Computed values

According to GGA-PBEsol, AgMgY4 (space group P4/mmm, tetragonal) has a volume of 27.0 Å³ per atom.

According to HSE, CdZn2SeTe2 (space group P2) (+2.4% uniaxial strain along [010]) has a lowest optical phonon at the zone centre (negative if imaginary) of 31.13 cm⁻¹.

At the optB88-vdW level, Au4Ti (space group I4/m, tetragonal) (remark: without LO-TO splitting) shows a highest zone-center phonon of 199 cm⁻¹.

According to HSE, BaNiS4Sr2 (space group C2/c, monoclinic) (remark: not the ground state) has a hole mass (harmonic mean over directions) of 0.641 m_e and a largest spin moment on one atom of 1.499 μB.

At the r²SCAN level, La2MnSn (space group R3m) (remark: not the ground state) shows a formation energy of -0.32 eV per atom.

At the r2SCAN+SOC level, AlPt6Ti (space group P4/mmm, tetragonal) (on the lattice of MgTiPt6) shows a density of states within about 0.2 eV of the Fermi level of 0.483 states/eV per atom.

According to r2SCAN+SOC, Ga2LaZn (space group R-3m, rhombohedral) (remark: doubtful: it includes the strain energy of another functional's geometry) has a formation energy of -0.56 eV per atom.

At the N12 level, C2GeSi3 (space group I-4m2, tetragonal) (-3% biaxial strain in the (100) plane) shows a volume of 12.4 Å³ per atom.

According to r2SCAN+D3(BJ), hexagonal GaTe (+1.8% shear strain between [11-20] and [1-100]) (remark: without LO-TO splitting) has a highest zone-center phonon of 288 cm⁻¹. Experiment gives GaTe (P63/mmc) a highest zone-centre phonon of 287.1 cm⁻¹ (film, micro-Raman).

At the r2SCAN0 level, FrGaO2 (space group I-42d, tetragonal) shows a theoretical band gap of 5.89 eV.

According to r2SCAN-L, Cd2MgNd (space group Fm-3m, cubic) has a volume of 25.2 Å³ per atom.

At the PET-OMat-S (machine-learned potential) level, Pb3S2SnTe2 (space group P3m1, trigonal) (at 6 GPa) shows a lowest optical phonon at the zone centre (negative if imaginary) of -41.62 cm⁻¹.